First-principles data

According to PBEsol, RuCu2Al (space group F-43m) has a Fermi velocity averaged over the Fermi surface of 5.133 10⁵ m/s, a Voigt–Reuss–Hill shear modulus of 59.72 GPa, a modulus of elasticity (Hill average) of 162.1 GPa, a single-crystal elastic constant C11 of 215.4 GPa, a single-crystal elastic constant C12 of 174.9 GPa and a single-crystal elastic constant C44 of 118.5 GPa.

At the PBEsol level, luzonite Cu3AsS4 (remark: doubtful) shows a near-Fermi-level density of states (DOS, window half-width ≈ 0.2 eV) of 0.176 states/eV per atom.

When unstrained MgCN2 (R-3m) is measured, a = 3.273, c = 14.128 Å (powder X-ray diffraction). At the r²SCAN level, MgCN2 (space group R-3m) (-1.2% biaxial strain in the (0001) plane) shows a length of lattice vector a of 3.216 Å, a c of 14.18 Å, a D_calc of 2.523 g/cm³, a mean nearest-neighbour (NN) spacing of 1.463 Å, a shortest N nearest-neighbour distance of 1.225 Å and a longest N bond length in the first coordination shell of 1.225 Å.

According to PET-MAD-S 1.6 (machine-learned potential), L12 ZrIr3 has a frequency of the lowest Γ-point optical mode (negative values denote imaginary frequencies) of 129.8 cm-1.

According to r²SCAN, the Rh-Pt-Al compound RhPtAl2 (space group P4/mmm) has a ΔHf of -1.07 eV/atom.

At the PBEsol level, rock-salt TiC (space group Fm-3m) (+2.4% biaxial strain in the (001) plane) shows a near-Fermi-level density of states (DOS, window half-width ≈ 0.2 eV) of 0.153 states/eV per atom, a Fermi velocity averaged over the Fermi surface of 5.566 10⁵ m/s, an isotropically averaged Drude plasma energy of 3.535 eV, a ħω_p,ab of 3.574 eV, a c-axis Drude plasma frequency of 3.455 eV and a ρ0λ averaged over transport directions of 24.15 10⁻¹⁶ Ω m².

At the PET-OMAD-S (machine-learned potential) level, PdAsS (space group P2_13) shows a Voigt–Reuss–Hill shear modulus of 41.79 GPa, a modulus of elasticity (Hill average) of 111.2 GPa, a single-crystal elastic constant C11 of 175.7 GPa, a single-crystal elastic constant C12 of 76.88 GPa, a single-crystal elastic constant C44 of 37.35 GPa and a Poisson's ratio (Voigt–Reuss–Hill average) of 0.331.

Experiment gives ZnO (wurtzite, P63mc) at ambient pressure a band gap of 3.37 eV (bulk). According to LDA, wurtzite ZnO (space group P63mc) (at 12 GPa) has a theoretical energy gap of 0.86 eV.

As measured, unstrained CuAlO2 (R-3m) has a volume of 10.04 Å³/atom (diffraction). At the rigid-ion Morse (force field) level, delafossite CuAlO2 (space group R-3m) (+1% biaxial strain in the (0001) plane) shows a cell volume per atom of 10.0 Å3/atom.

According to HSE06@PBE, Al3AsSb2 (space group P3m1) has a theoretical energy gap of 1.05 eV.

At the PBE level, BAl2N3 (space group P-3m1) shows a theoretical energy gap of 2.88 eV.

According to PBEsol, sodium lithium yttrium sulfide (NaLi2Y3S6) (space group C2/m) has a ΔHf of -1.89 eV/atom.

When Li3As (P63/mmc) is measured, the density is 2.42 g/cm³ (Na3As type) and a = 4.377, c = 7.801 Å (Na3As type). At the PBEsol level, Li3As (space group P63/mmc) shows a D_calc of 2.533 g/cm³, a mean nearest-neighbour (NN) spacing of 2.528 Å, a length of lattice vector a of 4.330 Å, a c of 7.731 Å and a ⟨dNN⟩ (As site, 11-fold coordination) of 2.684 Å.

Experiment gives unstrained Mg2Si (antifluorite, Fm-3m) a smallest direct gap of 2.27 eV (E0 transition at k = 0, tentative assignment, electroreflectance). At the PBEsol level, cubic Mg2Si (under uniaxial strain of +2.4% in the [111] direction, other dimensions fixed) (remark: doubtful: the gap is so narrow that the bands may be crossed or inverted) shows a theoretical minimum direct energy gap of 1.645 eV.

When CsI (CsCl structure, Pm-3m) is measured, the transverse speed of sound is 1.267 km/s (polycrystal, derived from elastic constants and density, VRH average). When CsI (CsCl type, Pm-3m) is measured, the Poisson's ratio is 0.255 (286 K, Hill average of single-crystal elastic constants, ultrasonic pulse) and the longitudinal speed of sound is 2.225 km/s (286 K, Hill average of single-crystal elastic constants, ultrasonic pulse). When CsI (Pm-3m) is measured, the Debye temperature is 124 K (single crystal, calorimetric, specific heat at 1.7-20 K). According to LDA, CsI (space group Fm-3m) has a single-crystal elastic constant C44 of 1.84 GPa, a Poisson's ratio (Voigt–Reuss–Hill average) of 0.330, a vL (polycrystal) of 2.208 km s⁻¹, a transverse elastic wave velocity in the polycrystal of 1.112 km s⁻¹ and a Debye temperature from elastic constants of 99.68 K.

In experiments on unstrained NbB2 (P6/mmm), the resistivity is 12 μΩ cm (295 K, handbook value). According to PBEsol, AlB2-type NbB2 (space group P6/mmm) ((11-20) in-plane biaxial strain of +2%, no out-of-plane cell relaxation) has a ρ(300 K) of 10.7 μΩ·cm.